r2SCAN run on Fe4CoSi5 (R-3m) finished: formation energy = -0.3 eV per atom
r2SCAN run on Zr2HgBiN (P3m1) finished: formation energy = -0.8 eV per atom
r2SCAN run on Be2(PO4)I (R-3) finished: formation energy = -2.2 eV per atom
r2SCAN run on NaCl-type NpSb finished: formation energy = -1.0 eV per atom
PBE run on BaGa4 (I4/mmm) finished: formation energy = -0.5 eV per atom
r2SCAN run on K2MgAs2O7 (P-421m) finished: formation energy = -2.0 eV per atom
r2SCAN run on AuCu3-type ScGa3 finished: formation energy = -0.5 eV per atom
r2SCAN run on Ca2Ir2I (P-6m2) finished: formation energy = -0.9 eV per atom
r²SCAN+rVV10 run on Y2BiO2 (I4/mmm) finished: formation energy = -3.0 eV per atom
r²SCAN+rVV10 run on molybdenite (MoS2) (P63/mmc) finished: formation energy = -1.0 eV per atom; vs experimental value: formation enthalpy = -275.7 kJ/mol, or -0.9524 eV/atom (298 K)
HSE06+D3 run on Ba2ScO3I (P4/nmm) finished: formation energy = -3.1 eV per atom
r2SCAN run on Bi2ThO5 (R-3m) finished: formation energy = -2.3 eV per atom